crystal, symmetry, case, observed, theory, remark, computed E_g [eV]
Fe3Pt4Ni2, #12, -, -, hybrid DFT (HSE06), -, 0.00
Ti2Ni3, Cmcm, "(001) surface, 8.5 Å film", -, BEEF-vdW, -, 0.00
HfMnIrRh, F-43m, -, -, HISS, -, 0.00
cadmium tin arsenide, #115, -, CdSnAs2 (I-42d): band gap 0.26 eV, WC, -, 0.00
ordered In0.25Al0.75As0.5Sb0.5, #160, -, -, r2SCAN+D3(BJ)-ATM, -, 0.87
ordered In0.4Al0.6Sb (100) surface, #44, 8.9 Å film, -, SCAN+rVV10, -, 0.98
TlGeI3 (010) surface, #62, 8.6 Å film, -, DFT (PBEsol), -, 2.18
Zr8CN2 (001) surface, #12, 14.6 Å film, -, hybrid DFT (HSE06), -, 0.00
Co2NiAl (11-20) surface, #160, 5.1 Å film, -, DFT (PBEsol), -, 0.00
KTlAu2I4, #23, -, -, evGW@r2SCAN, "doubtful: the step to a band edge, which was taken from another method's bands, may not hold here", 4.31
La3Pt2Ge4, #12, -, -, TASK, -, 0.00
Ag2Al (100) surface, #129, 8.6 Å film, -, r2SCAN+SOC, -, 0.00
Mg3Hf2TaN6 (100) surface, #12, 19.9 Å film, -, hybrid DFT (HSE06), -, 0.00
magnesium telluride (010) surface, #59, 7.0 Å film, "bulk MgTe (zincblende, F-43m): band gap 3.4 eV (direct, low temperature)", DFT (r2SCAN), -, 2.70
VMo4Sn, Cmmm, -, -, DFT (PBEsol), -, 0.00
SrNiGa3 (100) surface, #107, 4.3 Å film, -, hybrid DFT (HSE06), -, 0.00
TaV5C6 (010) surface, #12, 13.3 Å film, -, DFT (r2SCAN), -, 0.00
KIrS2 (11-20) surface, #160, 5.5 Å film, -, hybrid DFT (HSE06), "doubtful: the run may have ended in a false, metastable or unconverged electronic or spin state", 0.00
BaPt2GeBi, P21/m, "(010) surface, 4.7 Å film", -, HISS+SOC, -, 0.00
Ti4GaC2S, P-6m2, "(11-20) surface, 6.2 Å film", -, DFT (PBEsol), -, 0.00
CaMnRuSi2, I-4m2, "(100) surface, 7.9 Å film", -, HISS, -, 0.00
Ta3Nb3Pt2, R32, -, -, vdW-DF3-opt2, -, 0.00
Ce2In, #194, -, -, hybrid DFT (HSE06), -, 0.00
ScRhCuSi2, I-4m2, "(100) surface, 3.8 Å film", -, hybrid DFT (HSE06), -, 0.00